DFT results

crystal; symmetry; system; theory; remark; top zone-centre optical mode [cm-1]; experiment
ZrSiO4; I41/amd; +1% biaxial strain in the (110) plane; PBEsol; without LO-TO splitting; 985; unstrained ZrSiO4 (zircon, tetragonal, I41/amd): highest zone-centre phonon = 1008 cm⁻¹ (Raman spectroscopy)
ordered Mg0.5Zn0.5S; I-42d, no. 122; +1% strain applied along the [110] axis; PBEsol; without LO-TO splitting; 349; -